Calculated properties

At the SevenNet-l3i5 (machine-learned potential) level, Mg$_{2}$CdZnSe$_{4}$ (P4/mmm) shows an isotropic shear modulus μ (Hill approximation) of 30.35 GPa, a Hill Young's modulus E$_{H}$ of 78.90 GPa, a C11 of 104.4 GPa, a C12 of 47.51 GPa, a C13 of 45.69 GPa and a C33 of 105.3 GPa.
In the lab, BaS (Fm-3m) shows a smallest direct gap of 3.94 eV (NaCl structure, 2 K, at X). According to GW (G₀W₀@LDA), B1 barium sulfide has a calculated minimum direct band gap of 3.717 eV.
Experiment gives unstrained Si3N4 (cubic spinel, Fd-3m) a band gap of 4.8 eV (powder, soft X-ray absorption and emission spectroscopy). At the HSE06@PBE level, willemite-II silicon nitride ((111) in-plane biaxial strain of +1%) shows a calculated minimum direct band gap of 5.585 eV.
At the PBEsol level, WMoO$_{6}$ (Fm$\bar{3}$m) ((001) in-plane biaxial strain of -1.2%) shows a cell volume per atom of 13.4 Å3/atom.